Computed values

high-pressure clinoenstatite (magnesium metasilicate) by PET-OMat-S (machine-learned potential) -> cell volume per atom 10.5 Å3/atom [lab value: MgSiO3 (Pbca): volume = 10.41 Å³/atom (diffraction)]
MgAl2GeN4 (space group I-42m), -1.5% biaxial strain in the (100) plane by r2SCAN -> cell volume per atom 10.9 Å3/atom
Cd<sub>2</sub>Al<sub>2</sub>O<sub>5</sub> (space group No. 46) by r2SCAN -> cell volume per atom 11.1 Å3/atom
scheelite-type ScVO4 (space group I41/a) by LDA -> cell volume per atom 10.0 Å3/atom [lab value: ScVO4 (I41/amd): volume = 11.79 Å³/atom (296 K, diffraction)]
barium oxide (BaO) (space group No. 186) by r²SCAN+D3(BJ)-ATM -> cell volume per atom 24.1 Å3/atom
SrPbCl4 (space group P4/mmm) by r2SCAN -> cell volume per atom 28.6 Å3/atom
In<sub>5</sub>As<sub>4</sub>Sb (space group No. 160) by r2SCAN -> cell volume per atom 29.8 Å3/atom
Sr2MgZnN (space group P4/mmm) by LDA -> cell volume per atom 22.4 Å3/atom
MgHgZnSe3 (space group P3m1), -3% biaxial strain in the (11-20) plane by AM05 -> cell volume per atom 25.2 Å3/atom
Sn2S3Se (space group P-1), +0.8% biaxial strain in the (100) plane by r²SCAN+D3(BJ)-ATM -> cell volume per atom 24.7 Å3/atom
CaAgZnSi<sub>2</sub> (space group No. 119), +1.5% (001) biaxial strain by HSE06 -> cell volume per atom 19.1 Å3/atom
zinc-blende GaN (space group F-43m), +1% biaxial strain in the (110) plane by Stillinger-Weber (force field) -> cell volume per atom 11.6 Å3/atom [lab value: unstrained GaN (P63mc): volume = 11.52 Å³/atom (diffraction)]
hafnium trisulfide (HfS<sub>3</sub>) (space group No. 11), -3% strain applied along the [010] axis by r²SCAN+D3(BJ) -> cell volume per atom 19.9 Å3/atom
InGa<sub>5</sub>Sb<sub>6</sub> (space group No. 115) by PBEsol -> cell volume per atom 29.5 Å3/atom
ZnCdHg3STe4 (space group Cm) by HISS+SOC -> cell volume per atom 31.1 Å3/atom
AgCu<sub>2</sub>Al (space group No. 25) by r²SCAN+rVV10 -> cell volume per atom 13.5 Å3/atom
Co<sub>4</sub>Ni<sub>5</sub> (space group No. 139) by EAM (force field) -> cell volume per atom 11.0 Å3/atom
ScAgCuIn (space group No. 216) by PET-MAD-S 1.6 (machine-learned potential) -> cell volume per atom 17.7 Å3/atom
lead telluride (PbTe) (space group No. 194), -1.6% strain applied along the [11-20] axis by PBEsol -> cell volume per atom 33.8 Å3/atom [lab value: unstrained PbTe (Fm-3m): volume = 33.60 Å³/atom (diffraction)]
Ba3MgAg2 (space group P4/mmm) by MS0 -> cell volume per atom 36.5 Å3/atom
SnHf<sub>2</sub>SiO<sub>8</sub> (space group No. 71) by TM -> cell volume per atom 11.2 Å3/atom
Li4AgI5 (space group R3m) by PET-OMat-S (machine-learned potential) -> cell volume per atom 34.0 Å3/atom
K<sub>5</sub>RbAu<sub>4</sub>BrCl (space group No. 44) by PBEsol -> cell volume per atom 29.5 Å3/atom
CaHOF (space group No. 160), +0.8% (0001) biaxial strain by r2SCAN -> cell volume per atom 13.8 Å3/atom